According to SCAN+rVV10, OsO4 (I-42m) has an average volume per atom of 14.9 Å³/atom. In the lab, OsO4 (C2) shows a volume of 16.43 Å³/atom (diffraction).
At the HSE level, Ti₂NbSb (#40) shows a DOS within ~0.2 eV of E_F of 1.022 states/eV per atom.
According to CHGNet 0.3.0 (machine-learned potential), L11 CuNi (remark: without LO-TO splitting) has a top zone-centre optical mode of 229 cm-1.
According to GW (G₀W₀@PBE), B2 TiAl (#221) has a calculated energy band gap of 0.00 eV. Experimentally, TiAl (P4/mmm) has a band gap of 0 eV (metallic, no gap).
At the r²SCAN level, K₂MgGeTe₄ (#121) shows a formation energy from the elements of -0.86 eV/atom.
According to MACE-MPA-0 (machine-learned potential), CaCdAsH (#186) (uniaxial strain ε = +1% along [11-20]) has an E_strain of 0.430 meV atom⁻¹ and a stress along the uniaxial loading direction (positive for tension) of 0.673 GPa.
According to HSE, TaNi (#129) (+0.75% (001) biaxial strain) has an average volume per atom of 14.4 Å³/atom.
At the MACE-MPA-0 (machine-learned potential) level, Sn₂Si₇C (#160) (+1.5% (0001) biaxial strain) shows an average volume per atom of 21.5 Å³/atom.
At the LDA (VWN) level, CaZn (#221) shows a DOS within ~0.2 eV of E_F of 0.688 states/eV per atom, an average Fermi velocity of 5.963 10⁵ m/s, a Drude ħω_p (rms average over x, y and z) of 5.737 eV and an orientationally averaged ρλ figure of merit of 10.85 10⁻¹⁶ Ω m².
At the HSE level, Cu₃Al₂ (#139) shows a DOS within ~0.2 eV of E_F of 0.174 states/eV per atom.
At the r²SCAN level, BeZn₃S₃Se (#160) (remark: doubtful) shows a lattice thermal conductivity (κ_xx + κ_yy + κ_zz)/3 at 300 K of 16.13 W/(m·K), a κ_lat ⊥ c at 300 K of 15.77 W/(m·K) and an orientation-averaged phonon thermal conductivity at 300 K for isotopically pure material of 17.07 W/(m·K).
According to r²SCAN, BaMn₂Sn₂ (#139) (under +2.25% shear between [100] and [001]) has a lowest zone-centre optic mode frequency (negative when imaginary) of 41.10 cm-1.
At the GGA-PBEsol level, LiZn₂ScO₄ (#121) shows a c13 of 96.04 GPa, a c33 of 139.1 GPa, a c44 of 50.42 GPa and a Poisson's ratio ν_H in the Hill approximation of 0.361.
At the r²SCAN+D3(BJ) level, TiZrS₂Se₂ (#164) (P = 6 GPa) shows a DOS within ~0.2 eV of E_F of 0.149 states/eV per atom.
At the PET-OMAD-S (machine-learned potential) level, Mg₄AuAl (#97) (remark: without LO-TO splitting) shows a top zone-centre optical mode of 329 cm-1.
According to HSE, Sc2SnSe4 (C2/m) has an average volume per atom of 26.6 Å³/atom.
According to HSE, AuPd (#187) (lattice fixed to that of PtPd) has a DOS within ~0.2 eV of E_F of 0.339 states/eV per atom and an average Fermi velocity of 10.07 10⁵ m/s.
According to HSE, Mg₂Hg₃STe₄ (#160) has a calculated smallest direct gap of 0.327 eV.
According to GGA-PBEsol, TiNbNi (#69) (remark: without LO-TO splitting) has a top zone-centre optical mode of 320 cm-1.
According to GGA-PBEsol, Mg₂HgZn₃Te₆ (#156) has a c13 of 27.71 GPa, a c33 of 78.94 GPa, a c44 of 13.14 GPa, a Poisson's ratio ν_H in the Hill approximation of 0.331, a longitudinal sound velocity v_l (polycrystalline) of 3.446 km s⁻¹ and a transverse acoustic velocity v_T in polycrystalline form of 1.731 km s⁻¹.
According to PET-OMat-S (machine-learned potential), Ba₂GeSe₄ (#11) has an average volume per atom of 32.6 Å³/atom. Measurements on it find a volume of 30.72 Å³/atom (diffraction).
At the PET-MAD-S 1.6 (machine-learned potential) level, Pd₄CuSi₃ (#123) shows a c44 of 25.36 GPa, a Poisson's ratio ν_H in the Hill approximation of 0.430, a longitudinal sound velocity v_l (polycrystalline) of 4.654 km s⁻¹, a transverse acoustic velocity v_T in polycrystalline form of 1.629 km s⁻¹ and a Debye temperature from elastic wave velocities of 230.5 K.
According to HSE, Ca₄Si₂Se₇S (#6) (ε_biax = +1.6% in the (100) plane, all other strains zero) has a calculated energy band gap of 3.36 eV.
At the vdW-DF3-opt2 level, Nb2Co (I4/mcm) shows a DOS within ~0.2 eV of E_F of 0.900 states/eV per atom.